DFT results

SbAl3P3As (space group Pmm2) was studied in PBE, where its calculated band-gap energy equals 0.0 eV.

V3Se4 (space group C2/m) (ε_biax = +1% in the (001) plane) was studied in PET-OMat-S (machine-learned potential), where its volume per atom equals 18 Å3/atom. Experiment gives unstrained V3Se4 (C2/m) a volume of 18.24 Å³/atom (diffraction).